orthorhombic VO(SO4)·5H2O: calculated and measured properties

### Volume
| source | value | notes |
|---|---|---|
| r2SCAN+U+rVV10 | 9.03 Å³/atom | calculated |
| lab | 9.50 Å³/atom | diffraction |